Computed values

compound; symmetry; case; theory; remark; result; experimental value
Ag3 Pd2 Sr1; P6/mmm; -; r2SCAN with the coupling to phonons; -; electronic heat capacity coefficient calculated with r2SCAN, after any correction for spin-orbit interaction 4.73 mJ/(mol K²); -
Li3 O6 Sb1 Zn2 (10-1); C2/m; -; r2SCAN; -; γ_surf 0.92 J/m2; -
In1 S4 Sn2; R-3m; -; G0W0 from r2SCAN; -; "reduction in band dispersion at EF by G₀W₀ corrections to r²SCAN -1 %; occupied band width W_occ (G0W0 starting from r²SCAN) 7.92 eV; quasiparticle renormalization factor Z at EF from G₀W₀ on top of r²SCAN 0.684"; -
In2 Mg2 S4 Se1; P-3m1; -; HSE06+D3; -; volume 22.1 Å³/atom; -
Cd1 Mg1 Se1 Te1; R3m; -; r2SCAN+rVV10; -; magnetic moment 0.00 μB/atom; -
Ag1 Ga1 Ge2 Se6; Cc; -; r2SCAN; -; magnetic moment 0.00 μB/atom; -
Ti2TaC2; C2/c; -; r2SCAN; -; bulk modulus 202 GPa; -
Fe1 Ho3 O6; R-3; -; Boltzmann equation in r2SCAN; -; "fractional contribution of intermode tunnelling to κph at T = 300 K from the phonon Boltzmann equation in r2SCAN 5.84 %; mean fractional phonon linewidth at T = 300 K from r²SCAN Boltzmann transport calculations 2.22 %"; -
Ge4 Hf1 Sc1; Amm2; -; r2SCAN; -; volume 18.1 Å³/atom; -
In2 Rh2 Th1 (131); Cmc21; -; r2SCAN+rVV10; -; γ_surf 1.31 J/m2; -
monazite-type lanthanum vanadate; -; element: O; the Bethe-Salpeter equation for an X-ray absorption spectrum (on r2SCAN's bands); at one of O's 4 sites; BSE absorption cross-section at the first O K-edge peak 1.94 Mb; -
Mn1 O5 V2; Cmcm; -; r2SCAN; -; "MFP below which phonons contribute 50% of κ_lat at 300 K (r²SCAN, BTE) 64.2 nm; four-phonon (4ph) share of scattering among the phonons responsible for heat transport at 300 K from the Peierls–Boltzmann equation in r2SCAN 5.8 %"; -
iron oxychloride (FeOCl); Pmmn; -; r2SCAN+U+rVV10; -; "highest magnetic moment on any atom 3.89 Bohr magnetons; magnetisation μ0M 0.00 T; FM stabilisation energy against the most favourable competing order -112 meV per magnetic atom"; -
N6 Sr7 Zr1; Pbcn; -; HSE06; -; theoretical smallest valence-to-conduction band separation at the same k-point 1.95 eV; -
HfZr2C3; P-3m1; -; r2SCAN; -; "shear modulus 179 GPa; E 428 GPa"; -
cadmoselite (cadmium selenide); -; -; r2SCAN; -; bulk modulus 51 GPa; bulk modulus = 53 GPa (wurtzite)
Cu1 Ti1 W1; P4/nmm; -; PBEsol; -; magnetic moment 0.00 μB/atom; -
Mg6 Pd1 (221); Cmcm; -; r2SCAN; -; electron work function 3.69 eV; -
cobalt metaphosphate (CoP2O6); C2/c; -; r2SCAN; -; "calculated density 3.39 g cm⁻³; energy relative to competing phases -37 meV/atom; cohesive energy per atom 5.27 eV/atom"; -
Cu1 Mn1 O4 V1; Cmcm; -; Boltzmann equation in r2SCAN+U; -; average phonon linewidth-to-frequency ratio at 300 K from the Boltzmann transport equation with r2SCAN+U 14.1 %; -
crednerite CuMnO2; -; -; PBEsol with ACBN0's U's; -; average ACBN0 Hubbard U on the p orbitals of the most electronegative anion 5.6 eV; -
Li3 N4 Ni4 Sr3 (001); Immm; -; r2SCAN; -; γ_surf 0.72 J/m2; -
Ca3 Se4 Sn1; R-3m; wavelength: 193; HSE06; -; "n(193 nm, HSE06) 1.57; birefringence at 193 nm from the HSE06 band structure 0.420"; -
Ge1 Rh1 Ta1; Pnma; -; r2SCAN+rVV10; -; ΔEf -0.61 eV/atom; -